Simulation summary

Compound	Symmetry	System	Theory	Remark	Result	measured
rhombohedral BiAlO3	R3c, rhombohedral	+1.8% shear strain between [0001] and [1-100]	DFT (PBE)	doubtful	directional harmonic mean hole mass ⟨1/m_h*⟩⁻¹ 1.944 mₑ	-
PtSSe	C2, monoclinic	-	DFT-LDA	doubtful: it includes the strain energy of another functional's geometry	relative energy vs. P3m1 ordering 0.079 meV atom⁻¹	-
ordered Ge0.5Si0.5O2	P2_1, monoclinic	-	DFT (PBEsol)	-	smallest first-neighbour distance of germanium 1.743 Å; longest Ge–neighbour distance in the first coordination sphere 1.756 Å	-
Ta2WRu	P4/mmm, tetragonal	-1.5% uniaxial strain along [110]	DFT (PBEsol)	without LO-TO splitting	highest phonon wavenumber at q = 0 (without LO–TO splitting) 208 cm^-1	-
siegenite (CoNi2S4)	-	-2% biaxial strain in the (100) plane	PET-MAD-S 1.6 (machine-learned potential)	-	strain-induced change in total energy 7.601 meV atom⁻¹; average in-plane stress (σ_xx + σ_yy)/2 (tensile > 0) -4.304 GPa	-
Ga3PAs2	P3m1	-3% uniaxial strain along [1-100]	DFT (PBEsol)	-	mean transverse strain ε_trans 0.704 %	-
AuGaSSe	P-6m2, hexagonal	-	PBE+D3	doubtful: it includes the strain energy of another functional's geometry	formation energy per atom -0.14 eV/atom	-
PbSnO3	Amm2, orthorhombic	+0.75% biaxial strain in the (010) plane	PET-MAD-S 1.6 (machine-learned potential)	-	mean atomic volume 14.0 A^3/atom	unstrained PbSnO3 (Fd-3m): volume 15.39 Å³/atom (diffraction)
In3N2As	Imm2, orthorhombic	+1% biaxial strain in the (001) plane	SevenNet-l3i5 (machine-learned potential)	-	strain-induced change in total energy 0.950 meV atom⁻¹; average in-plane stress (σ_xx + σ_yy)/2 (tensile > 0) 0.768 GPa	-
VOBr	-	sheet, +1.5% biaxial strain in its plane	DFT (r2SCAN)	-	ionisation energy 5.63 eV	-
rhombohedral LaGaO3	R-3c, rhombohedral	+1.5% biaxial strain in the (0001) plane	DFT (PBEsol)	-	mean atomic volume 11.9 A^3/atom	unstrained LaGaO3 (R-3c): volume 11.91 Å³/atom (diffraction)
Mn2PtNi5	P4/mmm, tetragonal	-	PET-OMat-S (machine-learned potential)	-	B_0 167 GPa	-
Ga3V3N8	P-6	+0.8% uniaxial strain along [11-20]	DFT (PBEsol)	-	mean atomic volume 12.9 A^3/atom	-
SnZrWSe6	P3m1, trigonal	-	DFT (PBEsol)	doubtful: it includes the strain energy of another functional's geometry	formation energy per atom -0.60 eV/atom	-
SnCdZn2O4	Pm, monoclinic	-	DFT (PBEsol)	-	mean distance between the tin site and the 4 closest atoms 2.183 Å	-
Ta2TiVC4	P2/m, monoclinic	-	DFT (PBEsol)	-	formation energy per atom -0.71 eV/atom	-